Computed values

Ta₃B₂ (P4/mbm) | r²SCAN+SOC | volume: 12.6 Å³ per atom
ordered Cd₀.₅Hg₀.₅Te₀.₇₅S₀.₂₅ (P1), [001] axis strained uniaxially by -1% | mBEEF | volume: 32.6 Å³ per atom
MoV₃Nb₂ (R-3m) | SevenNet-0 (machine-learned potential) | volume: 15.7 Å³ per atom
Cu₃CaSi₂ (C2/m) | r²SCAN | volume: 15.7 Å³ per atom
ordered Hf₀.₂Ti₀.₈SeTe (P3m1) | r²SCAN+rVV10 | volume: 25.5 Å³ per atom
CdCu₂GeTe₄ (I-4), (001)-plane biaxial strain: -3% | vdW-DF2 | volume: 32.0 Å³ per atom
NiAg₉Ta₂ (P4/mmm) | HSE (remark: doubtful) | volume: 17.6 Å³ per atom
AgK₅O₂Po (P4/mmm) | HISS | volume: 30.5 Å³ per atom
Cu₃Co₂ (R-3m) | PET-OMat-S (machine-learned potential) | volume: 11.4 Å³ per atom
IrFe₆Si (R-3m) | PET-OMat-S (machine-learned potential) | volume: 11.9 Å³ per atom
Cu3IrIn8 (Pm-3m), at 4.5 GPa | GGA-PBEsol | volume: 19.6 Å³ per atom
Ag2HgSiS4 (Pmn21), -1.5% biaxial strain in the (001) plane | MACE-MPA-0 (machine-learned potential) | volume: 22.8 Å³ per atom
IrNdAs (I4₁md) | GGA-PBEsol | volume: 20.5 Å³ per atom
NiLuC₂ (P4/nmm) | HSE | volume: 10.9 Å³ per atom
Co₂Ta (Fd-3m), (001)-plane biaxial strain: +1.5% | PET-OMat-S (machine-learned potential) | volume: 12.9 Å³ per atom; vs experimental value: unstrained Co2Ta (Fd-3m): volume = 12.59 Å³/atom (diffraction)
Ru7Ir (P-6m2) | MACE-MPA-0 (machine-learned potential) | volume: 13.9 Å³ per atom
TiCl₂ (Fmm2), (010)-plane biaxial strain: -0.5% | rVV10 | volume: 19.6 Å³ per atom
Zr₄O₂SbS (P-6m2) | HSE | volume: 15.9 Å³ per atom
Bi₂Sc₂Rb₂Se (I4/mmm) | GGA-PBEsol | volume: 33.8 Å³ per atom
AlRhMnNb (F-43m) | MACE-MPA-0 (machine-learned potential) | volume: 14.3 Å³ per atom
Hf4MnRh3 (P4/mmm), +0.8% uniaxial strain along [110] | GGA-PBEsol | volume: 16.4 Å³ per atom
C₁₆H₁₀ZnN₄O₂ (P-1), external pressure of 2 GPa | HSE06+D3(BJ) | volume: 8.9 Å³ per atom
ordered Sr₅N₂Se₀.₅S₁.₅ (P1) | GGA-PBEsol | volume: 24.7 Å³ per atom
Ag₄AuHf (F-43m) | r²SCAN | volume: 18.0 Å³ per atom
Co₄Ru₅Nb₃ (Pmmm) | optB86b-vdW | volume: 13.4 Å³ per atom
TaSi₃C₄ (Amm2), external pressure of 6 GPa | r²SCAN | volume: 11.1 Å³ per atom
Ti₂Se (P6₃/mmc) | HSE | volume: 17.2 Å³ per atom; vs experimental value: Ti2Se (Pnnm): volume = 16.46 Å³/atom (diffraction)
Ga₂AlN₃ (Cmc2₁), [001] axis strained uniaxially by -3% | GGA-PBEsol | volume: 10.9 Å³ per atom
Pt₂Cu₃Ti₅ (P3m1) | r²SCAN | volume: 15.1 Å³ per atom
Zn₄CuAg (C2/m), (100)-plane biaxial strain: -3% | r²SCAN | volume: 13.8 Å³ per atom
SnCu₅Ge (P4/mmm) | r²SCAN | volume: 14.4 Å³ per atom
ZnNa₂SiTe₄ (I-4), external pressure of 2 GPa | r²SCAN | volume: 29.9 Å³ per atom